Compound & Symmetry & Case & Theory & Remark & Result & measured \\
\hline
CoMnSc & Amm2 & - & PBE & doubtful & a-axis lattice constant 8.253 Å; cell length b 4.876 Å; c-axis lattice parameter 8.258 Å; mass per unit volume 6.349 g/cm³; mean NN distance 2.522 Å; minimum first-shell coordination distance d$_{min}$ of Mn 2.358 Å & - \\
CoNiSi2 & P21 & -2% uniaxial strain along [100] & PBEsol & - & a-axis lattice constant 4.325 Å; cell length b 4.448 Å; c-axis lattice parameter 4.454 Å; mass per unit volume 6.736 g/cm³; mean NN distance 2.307 Å; minimum first-shell coordination distance d$_{min}$ of Ni 2.313 Å & - \\
ordered Ga$_{0.5}$Al$_{1.5}$S$_3$ & R3 & +0.8% biaxial strain in the (0001) plane & PBE & - & a-axis lattice constant 6.156 Å; c-axis lattice parameter 16.46 Å; mass per unit volume 3.163 g/cm³; mean NN distance 2.407 Å; minimum first-shell coordination distance d$_{min}$ of S 2.398 Å; maximum first-shell S–neighbour separation r$_{max}$ 2.586 Å & - \\
Sr2TiSnO6 & P4mm & - & LDA & - & a-axis lattice constant 5.554 Å; c-axis lattice parameter 3.971 Å; mass per unit volume 5.935 g/cm³; mean NN distance 2.077 Å; minimum first-shell coordination distance d$_{min}$ of Sn 1.978 Å; maximum first-shell Sn–neighbour separation r$_{max}$ 2.011 Å & - \\
TaAlSr$_2$S$_6$ & C2/m & - & PBEsol & - & a-axis lattice constant 11.51 Å; cell length b 6.639 Å; c-axis lattice parameter 6.798 Å; mass per unit volume 4.546 g/cm³; mean NN distance 2.495 Å; conventional unit-cell parameter β 125.9 ° & - \\
Al$_2$CuCo & P4mm & - & PBEsol & - & a-axis lattice constant 3.111 Å; c-axis lattice parameter 5.209 Å; mass per unit volume 5.812 g/cm³; mean NN distance 2.444 Å & - \\
TiLa$_4$CAs$_4$ & P$\bar{6}$m2 & at 4 GPa & PBEsol & - & a-axis lattice constant 9.117 Å; c-axis lattice parameter 4.048 Å; mass per unit volume 5.215 g/cm³; mean NN distance 2.442 Å; minimum first-shell coordination distance d$_{min}$ of La 2.461 Å; maximum first-shell La–neighbour separation r$_{max}$ 2.804 Å & - \\
Hf3ZrS4Se4 & P3m1 & +1.6% biaxial strain in the (0001) plane & PBE+D3(BJ) & - & a-axis lattice constant 7.447 Å; c-axis lattice parameter 5.874 Å; mass per unit volume 6.303 g/cm³; mean NN distance 2.592 Å; minimum first-shell coordination distance d$_{min}$ of Hf 2.544 Å; maximum first-shell Hf–neighbour separation r$_{max}$ 2.684 Å & - \\
InAlPSb & Pmm2 & - & PBEsol & - & a-axis lattice constant 4.203 Å; cell length b 4.271 Å; c-axis lattice parameter 6.011 Å; mass per unit volume 4.533 g/cm³; mean NN distance 2.522 Å & - \\
hexagonal close-packed elemental magnesium & - & at 1.5 GPa & PBE & - & a-axis lattice constant 3.160 Å; c-axis lattice parameter 5.106 Å; mass per unit volume 1.828 g/cm³; mean NN distance 3.138 Å; minimum first-shell coordination distance d$_{min}$ of Mg 3.138 Å; maximum first-shell Mg–neighbour separation r$_{max}$ 3.160 Å & Mg (hcp, P63/mmc) at ambient pressure: a = 3.209, c = 5.209 Å; Mg (hex, P63/mmc) at ambient pressure: density 1.74 g/cm³ \\
NiPdTi$_2$Si$_4$ & Pm & - & PBEsol & - & a-axis lattice constant 4.727 Å; cell length b 3.713 Å; c-axis lattice parameter 6.309 Å; mass per unit volume 5.601 g/cm³; mean NN distance 2.405 Å; conventional unit-cell parameter β 92.32 ° & - \\
Mg3ZnS2Se2 & I4/mmm & - & PBE & - & a-axis lattice constant 5.327 Å; c-axis lattice parameter 10.73 Å; mass per unit volume 3.929 g/cm³; mean NN distance 2.660 Å; minimum first-shell coordination distance d$_{min}$ of Se 2.664 Å; maximum first-shell Se–neighbour separation r$_{max}$ 2.683 Å & - \\
Mn$_2$Ti & P6$_3$/mmc & +2% biaxial strain in the (0001) plane & PBE & - & a-axis lattice constant 4.824 Å; c-axis lattice parameter 7.664 Å; mass per unit volume 6.785 g/cm³; mean NN distance 2.478 Å; minimum first-shell coordination distance d$_{min}$ of Ti 2.743 Å; maximum first-shell Ti–neighbour separation r$_{max}$ 2.943 Å & unstrained Mn2Ti (P63/mmc): a = 4.833, c = 7.938 Å (diffraction) \\
Zn$_2$AuMn$_3$ & Cmmm & - & PBEsol & - & a-axis lattice constant 3.844 Å; cell length b 11.59 Å; c-axis lattice parameter 3.729 Å; mass per unit volume 9.852 g/cm³; mean NN distance 2.652 Å & - \\
Al3GaAs4 & P-43m & +1.5% biaxial strain in the (111) plane & PBE & - & a-axis lattice constant 5.788 Å; mass per unit volume 3.859 g/cm³; mean NN distance 2.489 Å; minimum first-shell coordination distance d$_{min}$ of Ga 2.502 Å; maximum first-shell Ga–neighbour separation r$_{max}$ 2.525 Å; ε$_{zz}$ (z normal to the (111) plane) -0.708 % & - \\
Mn$_2$SiTeO$_7$ & Cm & -0.8% biaxial strain in the (001) plane & PBEsol & - & a-axis lattice constant 6.269 Å; cell length b 8.076 Å; c-axis lattice parameter 5.091 Å; mass per unit volume 4.875 g/cm³; mean NN distance 1.810 Å; minimum first-shell coordination distance d$_{min}$ of Si 1.692 Å & - \\
RhMn & Pm$\bar{3}$m & - & PBEsol & - & a-axis lattice constant 2.988 Å; mass per unit volume 9.828 g/cm³; mean NN distance 2.587 Å & a = 3.051 Å (CsCl type (B2), X-ray diffraction) \\
Sn$_2$Au$_2$CuAg & Immm & -0.75% uniaxial strain along [001] & PBE & - & a-axis lattice constant 4.068 Å; cell length b 4.288 Å; c-axis lattice parameter 13.68 Å; mass per unit volume 11.18 g/cm³; mean NN distance 2.775 Å; minimum first-shell coordination distance d$_{min}$ of Sn 2.770 Å & - \\
ZnMgPI & P3m1 & - & PBEsol & - & a-axis lattice constant 4.275 Å; c-axis lattice parameter 7.024 Å; mass per unit volume 3.698 g/cm³; mean NN distance 2.441 Å; minimum first-shell coordination distance d$_{min}$ of Zn 2.221 Å; maximum first-shell Zn–neighbour separation r$_{max}$ 2.221 Å & - \\
copper monoxide & P4$_2$/mmc & - & PBE & - & a-axis lattice constant 2.958 Å; c-axis lattice parameter 5.179 Å; mass per unit volume 5.830 g/cm³; mean NN distance 1.966 Å; minimum first-shell coordination distance d$_{min}$ of Cu 1.966 Å; maximum first-shell Cu–neighbour separation r$_{max}$ 1.966 Å & CuO (tenorite, C2/c): density 6.4 g/cm³ \\
InAlPAs & Pmm2 & +2.4% biaxial strain in the (001) plane & PBE & - & a-axis lattice constant 4.207 Å; cell length b 4.237 Å; c-axis lattice parameter 5.702 Å; mass per unit volume 4.046 g/cm³; mean NN distance 2.498 Å; minimum first-shell coordination distance d$_{min}$ of P 2.445 Å & - \\
SnHg$_2$Se$_4$ & I$\bar{4}$ & - & LDA & - & a-axis lattice constant 5.718 Å; c-axis lattice parameter 11.38 Å; mass per unit volume 7.461 g/cm³; mean NN distance 2.575 Å & a = 5.779, c = 11.558 Å, density 7.03 g/cm³ (thiogallate (defect chalcopyrite)) \\
Ti$_5$Se$_4$ & I4/m & +1.5% biaxial strain in the (001) plane & r2SCAN & - & a-axis lattice constant 9.825 Å; c-axis lattice parameter 3.466 Å; mass per unit volume 5.512 g/cm³; mean NN distance 2.603 Å; minimum first-shell coordination distance d$_{min}$ of Ti 2.590 Å; maximum first-shell Ti–neighbour separation r$_{max}$ 2.866 Å & - \\
delafossite RhAgO$_2$ & - & - & PBEsol & - & a-axis lattice constant 3.057 Å; c-axis lattice parameter 18.62 Å; mass per unit volume 8.027 g/cm³; mean NN distance 2.048 Å & a = 3.069, c = 18.591 Å (powder X-ray diffraction) \\
GeSi$_5$ & Pmma & -2.4% uniaxial strain along [010] & r2SCAN & - & a-axis lattice constant 11.63 Å; cell length b 3.779 Å; c-axis lattice parameter 5.512 Å; mass per unit volume 2.920 g/cm³; mean NN distance 2.347 Å; minimum first-shell coordination distance d$_{min}$ of Si 2.339 Å & - \\
MoCr$_2$O$_9$ & Cmmm & at 5 GPa & PBE & doubtful & a-axis lattice constant 6.949 Å; cell length b 12.49 Å; c-axis lattice parameter 3.675 Å; mass per unit volume 3.582 g/cm³; mean NN distance 1.806 Å; mean bond length between the Cr site and its 6 nearest neighbours 1.806 Å & - \\
PbB$_2$GeO$_6$ & R$\bar{3}$ & -1% biaxial strain in the (0001) plane & PBE & - & a-axis lattice constant 4.797 Å; c-axis lattice parameter 17.07 Å; mass per unit volume 5.819 g/cm³; mean NN distance 1.556 Å; minimum first-shell coordination distance d$_{min}$ of B 1.383 Å; maximum first-shell B–neighbour separation r$_{max}$ 1.383 Å & - \\
Ba5ZrV4O15 & P1 & - & PBE+U & - & a-axis lattice constant 5.728 Å; cell length b 5.728 Å; c-axis lattice parameter 12.16 Å & - \\
ordered Sn$_{0.5}$GeSi$_{1.5}$N$_4$ & Pm & - & PBE & - & a-axis lattice constant 7.861 Å; cell length b 3.069 Å; c-axis lattice parameter 7.996 Å; mass per unit volume 4.484 g/cm³; mean NN distance 1.793 Å; conventional unit-cell parameter β 117.9 ° & - \\
NiPtCo$_2$Fe$_4$ & C2/m & - & PBE & - & a-axis lattice constant 8.925 Å; cell length b 5.134 Å; c-axis lattice parameter 4.449 Å; mass per unit volume 10.25 g/cm³; mean NN distance 2.534 Å; conventional unit-cell parameter β 108.9 ° & - \\
ReWO$_6$ & P4/mmm & at 3 GPa & PBEsol & - & a-axis lattice constant 3.772 Å; c-axis lattice parameter 7.548 Å; mass per unit volume 7.205 g/cm³; mean NN distance 1.879 Å; mean bond length between the Re site and its 6 nearest neighbours 1.880 Å & - \\
RbKNb2O6 & P4/mmm & +0.8% uniaxial strain along [001] & r2SCAN & - & a-axis lattice constant 5.676 Å; c-axis lattice parameter 4.050 Å; mass per unit volume 5.172 g/cm³; mean NN distance 2.177 Å; minimum first-shell coordination distance d$_{min}$ of Rb 2.838 Å; maximum first-shell Rb–neighbour separation r$_{max}$ 2.862 Å & - \\